Simulation summary

crystal  space group  system  functional  remark  calculated band gap Eg [eV]  experiment
MnFeCo₃Pd₃  C2/m, no. 12  -  HSE  -  0.00  -
V₄Rh₅  -  slab model of the (100) surface, around 8 Å thick, {110} surface in the parent cubic setting, substitutional Ir on the outermost Rh sites  HSE12  -  0.00  -
Ag₄CuAl₃(110) surface  P2/m, no. 10  thickness t = 4.9 Å  HSE  -  0.00  -
MgYAg  P-62m  -  HSE12  -  0.00  -
YTi2Ga2  I4/mmm  (100) surface, 6.0 Å film  HISS  -  0.00  -
Nb₇Ir₆(10-11) surface  R-3m, no. 166  thickness t = 8.9 Å  DFT-LDA  -  0.00  -
Nb2Co2In  P4/mbm  (100) surface, 3.5 Å film  MS0  -  0.00  -
Cu₃Nb₂O₈(010) surface  P-1, no. 2  thickness t = 14.4 Å  HSE  not the ground state  0.54  Cu3Nb2O8 (P-1): band gap 2.5 eV (film, 145 nm, 295 K, UV-vis absorption edge)
SrAu2Al2  I4/mmm  (100) surface, 6.5 Å film  rev-vdW-DF2  -  0.00  -
Cu₄P₄As₃N₅  P1, no. 1  -  HSE  -  0.95  -
Mn₃Co₂(110) surface  C2/m, no. 12  thickness t = 8.8 Å  GGA-PBEsol  doubtful  0.00  -
Cs₂SeCl₆  Fm-3m, no. 225  -  MS0  -  3.07  -
SrMgAl₂Si₂  P-3m1, no. 164  -  MS2  -  0.00  -
BaCaBiBr  R-3m  -  HISS  -  2.65  -
Pt₃Pd₂Zn₄  P-3m1, no. 164  -  BLYP  -  0.00  -
NaHgSe(010) surface  C2/m, no. 12  thickness t = 5.4 Å  GGA-PBEsol  -  1.77  -